Calculated properties

At the HSE level, NiTiO3 (R32) (-4.5% biaxial strain in the (0001) plane) (remark: not the ground state) shows a magnetic moment of 0.40 μB per atom. As measured, unstrained NiTiO3 (R-3) has a saturation moment per atom of 0.446 μB (in a saturating field, 1.5 K, pulsed-field magnetisation).
According to r2SCAN-L, D019 Fe3Ge (P63/mmc) (-1.2% uniaxial strain along [0001]) has a magnetic moment of 1.63 μB per atom. In experiments on unstrained Fe3Ge (ε (hexagonal), P63/mmc), the saturation moment per atom is 1.65 μB.
According to r²SCAN, Mn2SnPb3 (Fmm2) (-1.2% biaxial strain in the (001) plane) has a magnetic moment of 1.14 μB per atom.
At the HSE12s level, Mn3IrRhSe8 (Cm) (remark: not the ground state) shows a magnetic moment of 0.85 μB per atom.
According to TASK, ReCl6 (P-31m) (+2% biaxial (0001) strain at constant perpendicular cell length) has a magnetic moment of 0.14 μB per atom.
According to LDA, Co2NiGe (P4/mmm) (remark: doubtful: it relaxed to a cell whose proportions differ from the given one's by over 8%) has a magnetic moment of 0.00 μB per atom.
At the GGA-PBEsol level, hcp Co shows a magnetic moment of 1.57 μB per atom. In experiments on it, the saturation moment per atom is 1.7 μB (0 K).
At the LDA+SOC level, Mn3PtPdNi7 (Pmmm) (at 1.5 GPa) shows a magnetic moment of 1.06 μB per atom.
According to GGA-PBEsol, Co3Si (Cmcm) has a magnetic moment of 0.71 μB per atom.
At the MS-PBEl level, NiPtO3 (R-3) shows a magnetic moment of 0.00 μB per atom.
According to TPSS, cubic double perovskite Pb2CoWO6 has a magnetic moment of 0.30 μB per atom.
At the HSE level, Ba3Mn2O7 (Imm2) shows a magnetic moment of 0.50 μB per atom.